Al2VO5 (Cmcm) / r2SCAN-L / computed bandgap energy 0.0 eV
Ca2MgO3 (P-3m1, #164) / HSE06 / computed bandgap energy 5.7 eV
dicadmium stannate (Cd2SnO4) (Pbam, #55), (010) surface plane, 9.9 Å thick / r2SCAN+rVV10 / computed bandgap energy 1.2 eV
(010)-oriented LaSeO3F surface (P21/m, #11), 7.4 Å thick / HSE12s (remark: doubtful: the cells may differ in a second way, such as a distortion that only some of them made, so their differences needn't come from the stated change) / computed bandgap energy 6.0 eV
(101)-oriented RhGa4 surface (P-421c, #114), 7.9 Å thick / MS-B86bl / computed bandgap energy 0.0 eV
tetragonal TlS (I4/mcm), (101) surface, 5.1 Å film / SCAN / computed bandgap energy 1.6 eV; vs observed: bulk TlS (I4/mcm): band gap 0.9 eV
(10-10)-oriented La3Ir2PtSn3 surface (P-62m, #189), 19.4 Å thick / HSE06 / computed bandgap energy 0.0 eV
ZnCdAs4 (F222) / sX-LDA / computed bandgap energy 0.8 eV
NaLiTe (Pnma), (010) surface, 9.1 Å film / TPSS / computed bandgap energy 2.4 eV
LaAuAs (P3m1), (11-20) surface, 4.4 Å film / MS-PBEl / computed bandgap energy 0.0 eV
YAgCu (I4mm), (110) surface, 12.5 Å film / LDA / computed bandgap energy 0.0 eV
Mg2Pd5PtB (I4mm, #107) / HSE06 / computed bandgap energy 0.0 eV
Sc2SbS (R-3m, #166) / HSEsol+SOC / computed bandgap energy 0.0 eV
(100)-oriented RhIr2Te6 surface (C2/m, #12), 10.0 Å thick / HISS / computed bandgap energy 0.0 eV
SnO2 (Pnma) / HISS / computed bandgap energy 4.3 eV; vs observed: SnO2 (rutile, P42/mnm): band gap 3.7 eV (0 K)
SrMgIrO6 (P312, #149) / HSE06 / computed bandgap energy 0.0 eV
(110)-oriented Y3Te2Se surface (I4/mmm, #139), 8.9 Å thick / HISS / computed bandgap energy 0.0 eV
SrCaNi3 (P3m1, #156) / HSE06 / computed bandgap energy 0.0 eV
(001)-oriented Sr8Ca surface (I4/mmm, #139), 5.9 Å thick / HISS / computed bandgap energy 0.0 eV
Ga2AlAs3 (C2, #5) / vdW-DF3-opt2 / computed bandgap energy 0.7 eV
BaZn2Sb2, (100) slab, ~13 Å thick, indexed on the ordered crystal's axes / r2SCAN / computed bandgap energy 0.0 eV
Nb2Mo3Si10 (Fmmm, #69) / HSE06 / computed bandgap energy 0.0 eV
wurtz-stannite AgCd2GaSe4 (Pmn21, #31) / TPSSh / computed bandgap energy 1.3 eV; vs observed: band gap 1.7 eV (293 K, optical absorption edge)
(10-11)-oriented AlB2-type scandium diboride surface (P6/mmm, #191), 12.8 Å thick / HSE06 / computed bandgap energy 0.0 eV; vs observed: bulk ScB2 (P6/mmm): band gap 0 eV (a metal, no gap)
TiTa5 (P21/m), (100) surface, 10.7 Å film / HSE06 / computed bandgap energy 0.0 eV
(001)-oriented LaCuIn2 surface (Cmcm, #63), 10.9 Å thick / HISS / computed bandgap energy 0.0 eV
Nb5Cr (Cmmm), (010) surface, 6.7 Å film / r2SCAN+rVV10 / computed bandgap energy 0.0 eV
(110)-oriented Mg4YPt5 surface (P4/mmm, #123), 9.4 Å thick / HSE06 / computed bandgap energy 0.0 eV
zinc-blende magnesium selenide (F-43m, #216) / vdW-DF3-opt1 / computed bandgap energy 2.6 eV; vs observed: band gap 4.0 eV (zincblende)
Sr2MnO3Cl (P4/nmm), (100) surface, 9.6 Å film / PBEsol / computed bandgap energy 0.0 eV
Sc4Ru3Si, (110) slab, ~9 Å thick, indexed on the ordered crystal's axes / HSE06 / computed bandgap energy 0.0 eV
(100)-oriented BaAg2Sn2 surface (I4/mmm, #139), 7.2 Å thick / HSE06 / computed bandgap energy 0.0 eV